Computed values

PET-OMAD-S (machine-learned potential) gives intermetallic PdCuSc₂ (Fm-3m, No. 225) an average volume per atom of 17.0 Å^3/atom.

r2SCAN meta-GGA gives Rb₃AlGa₂Bi₃H₃ (R3, No. 146) an enthalpy of formation of -0.35 eV per atom.

HSE06 hybrid DFT gives 2H-WSe₂ (+4.5% biaxial strain in (0001), no Poisson relaxation) a calculated minimum direct band gap of 1.425 eV. Measurements on unstrained WSe2 (P63/mmc) find a smallest direct gap of 1.62 eV (300 K, piezoreflectance).

r²SCAN+D3(BJ)-ATM predicts that orthorhombic ZnGeN₂ (remark: doubtful: it includes the strain energy of another functional's geometry) has an enthalpy of formation of -0.37 eV per atom.

HSE06 hybrid DFT predicts that intermetallic PtCuAl (P-3m1, No. 164) has a D(E) averaged from about 0.2 eV below to about 0.2 eV above E_F of 0.256 states/eV per atom.

r2SCAN meta-GGA predicts that intermetallic Zr₂Cr₃Ir (R-3m, No. 166) (remark: without LO-TO splitting) has an ω_max(Γ) of 320 1/cm.

vdW-DF-C09 gives intermetallic LaPtZn₂ (R3m, No. 160) an average volume per atom of 20.3 Å^3/atom.

DFT (PBEsol) predicts that cubic ReO3 (Pm-3m) has a minimum optical phonon frequency ω_min at the Γ point (imaginary modes negative) of 369.4 1/cm, an electron-phonon coupling parameter of 0.200 and an electron mean free path λ (300 K) of 26.54 nm.